DFT results

formula & symmetry & case & observed & theory & remark & result \\
\hline
rhombohedral GeSe & - & - & - & PW91 & doubtful & direction-averaged hole mass mh (harmonic mean) 0.214 m_e \\
39R-SiC & - & +2.25% uniaxial deformation along [0001], cell otherwise fixed & unstrained SiC (α, P63mc): hole mass 1 m_e (weighted average) & GFN1-xTB (tight binding) & - & direction-averaged hole mass mh (harmonic mean) 1.066 m_e \\
YCrO3 & #62 & +2% biaxial strain in (100), no Poisson relaxation & unstrained YCrO3 (orthorhombic perovskite, Pnma): ordered moment 3 μB (for Cr, neutron diffraction) & PBE & not the ground state & direction-averaged hole mass mh (harmonic mean) 2.626 m_e; largest on-site spin moment 2.782 Bohr magnetons; E_strain 10.35 meV per atom; average in-plane stress (tensile positive) 7.456 GPa \\
B2 TaW & - & - & - & PBEsol & - & bulk modulus B 265 GPa \\
CTi2O6 & #5 & - & - & PBEsol & - & cell volume per atom 13.4 Å³/atom \\
Ga2AlInO6 & #146 & (0001) biaxial strain, ε = -2% & - & PBE & - & E_strain 11.90 meV per atom; average in-plane stress (tensile positive) -9.021 GPa \\
Si2GeO6 & #21 & (001) biaxial strain, ε = +3% & - & PBEsol & - & conduction-band effective mass 0.53 m_e \\
HfWO5 & #107 & - & - & r2SCAN & - & computed bandgap energy 1.93 eV \\
Pb2CoF6 & #64 & - & - & r2SCAN & - & largest on-site spin moment 2.750 Bohr magnetons \\
PbSrZr2O6 & P4mm & - & - & SevenNet-0 (machine-learned potential) & - & lowest optical phonon frequency at Γ (imaginary shown as negative) -69.47 cm-1 \\
cubic Li3Bi & Fm-3m & - & density 5.03 g/cm³ (cubic, X-ray), a = 6.71 Å (DO_3) & PBEsol & - & calculated density 5.133 g/cm³; nearest-neighbor distance averaged over all atoms 2.890 Å; a 6.675 Å; average Bi-site bond length (8 nearest neighbors) 2.890 Å \\
ZrTi3Se8 & #115 & (100) biaxial strain, ε = +1% & - & PBEsol & - & lattice parameter c 10.40 Å; calculated density 5.255 g/cm³; nearest-neighbor distance averaged over all atoms 2.523 Å; smallest first-neighbour distance of titanium 2.495 Å; longest Ti–neighbour distance in the first coordination sphere 2.581 Å; ε⊥ (normal to the (100) plane) -0.212 % \\
kappa-Al2O3 & - & (001) biaxial strain, ε = -2% & unstrained Al2O3 (Pna21): volume 9.03 Å³/atom (diffraction) & PET-OMat-S+D3(BJ) (machine-learned potential) & - & cell volume per atom 8.8 Å³/atom \\
InAl2BP4 & #156 & uniaxial [0001] strain of +0.75% & - & HSE06@PBE & - & computed smallest valence-to-conduction band gap at the same k-point 0.953 eV \\
YScGaN3 & #156 & - & - & PBE & without LO-TO splitting & highest Γ-point phonon frequency 597 cm-1 \\
ZnSiN2 & #166 & - & - & GW (G0W0 from PBE) & - & computed smallest valence-to-conduction band gap at the same k-point 3.834 eV \\
TiCo2Al2 & I4/mmm & - & - & PET-OMat-S (machine-learned potential) & - & lowest optical phonon frequency at Γ (imaginary shown as negative) 164.6 cm-1 \\
ZnCd3S4 & #215 & - & - & PBEsol & - & Poisson's ratio from the Hill-averaged bulk and shear moduli 0.357; longitudinal wave speed cL in a polycrystal 4.447 km/s; polycrystalline transverse sound velocity 2.099 km/s; Debye temperature from elastic constants 246.2 K \\
Mg4SeTe3 & #115 & (100) biaxial strain, ε = -0.75% & - & TPSS & - & cell volume per atom 32.0 Å³/atom \\
tetragonal HfO2 & - & (001) biaxial strain, ε = -0.75% & unstrained HfO2 (phase not stated): band gap 5.9 eV & GW (G0W0 from LDA) & - & computed bandgap energy 6.47 eV \\
TiWAs2 & #44 & - & - & PET-OMat-S (machine-learned potential) & - & E_f -0.42 eV per atom \\
Al4P3As & Pm & - & - & RPBE+D3 & - & computed bandgap energy 1.52 eV \\
YAlN2 & P-6m2 & - & - & PBEsol & - & calculated density 4.329 g/cm³; nearest-neighbor distance averaged over all atoms 2.151 Å; a 3.725 Å; lattice parameter c 4.594 Å; average Y-site bond length (5 nearest neighbors) 2.209 Å \\
perovskite GdScO3 & - & uniaxial [100] strain of -1.5% & - & PBE & - & direction-averaged hole mass mh (harmonic mean) 1.061 m_e; largest on-site spin moment 6.775 Bohr magnetons; E_strain 2.169 meV per atom; longitudinal stress in uniaxial tension (+) or compression (−) -3.458 GPa \\
B1 SrTe & - & (001) biaxial strain, ε = +0.8% & - & PBEsol & - & cell volume per atom 36.6 Å³/atom \\
Cd4SSeTe2 & Pm & at 2 GPa & - & PW91 & - & conduction-band effective mass 0.06 m_e \\
orthorhombic Mo2C & - & uniaxial [100] strain of -1.5% & - & PET-MAD-S 1.6 (machine-learned potential) & - & E_strain 1.657 meV per atom; longitudinal stress in uniaxial tension (+) or compression (−) -3.002 GPa \\
Sc2Cr3Si5 & #72 & - & - & PBE & - & E_f -0.42 eV per atom \\
zinc-blende GaSb & - & (001) biaxial strain, ε = +3% & - & MACE-MPA-0 (machine-learned potential) & - & E_strain 10.32 meV per atom; average in-plane stress (tensile positive) 1.824 GPa \\
BaSnTi2O6 & #25 & - & - & r2SCAN & doubtful: it includes the strain energy of another functional's geometry & E_f -2.94 eV per atom \\
PtAgCuAl & #47 & +2% biaxial strain in (001), no Poisson relaxation & - & PBEsol & - & density of states within about 0.2 eV of the Fermi energy 0.383 states/eV per atom; Fermi velocity averaged over the Fermi surface 6.821 10⁵ m/s; E_strain 11.68 meV per atom \\
InBi & #129 & - & volume 29.88 Å³/atom (diffraction) & PBE+D3(BJ) & - & cell volume per atom 29.5 Å³/atom \\